rock-salt LiCl by r2SCAN meta-GGA -> volume 16 Å³/atom; vs expt.: volume 17.00 Å³/atom (diffraction)
rhombohedral B4C (space group R-3m) by r2SCAN meta-GGA -> volume 7 Å³/atom